Calculated properties

## NiZr$_2$S$_4$ (C2/m, #12)
DFT (r2SCAN) results
volume: 18.4 Å^3/atom

## Cu5O2(AsO4)2 (P-1)
DFT (r2SCAN) results
volume: 11.5 Å^3/atom

## beta-PtI2 (P21/c), no spin
r²SCAN+rVV10 results
volume: 32.4 Å^3/atom

## LaI (R$\bar{3}$m, #166)
DFT (r2SCAN) results
volume: 42.8 Å^3/atom
experiment: LaI (P63/mmc): volume 32.46 Å³/atom (diffraction)